With rSCAN, we obtain for ordered GeS0.25Se0.75 in Pm (remark: doubtful: it includes the strain energy of another functional's geometry) a formation energy of -0.20 eV atom⁻¹.

Calculations on CuTe in Fm-3m with SevenNet-l3i5 (machine-learned potential) yield a formation energy of 0.01 eV atom⁻¹. As measured, CuTe (Pmmn) has a formation enthalpy of -23.5 kJ/mol (give or take 0.016, at 298 K, from the electromotive force of cells).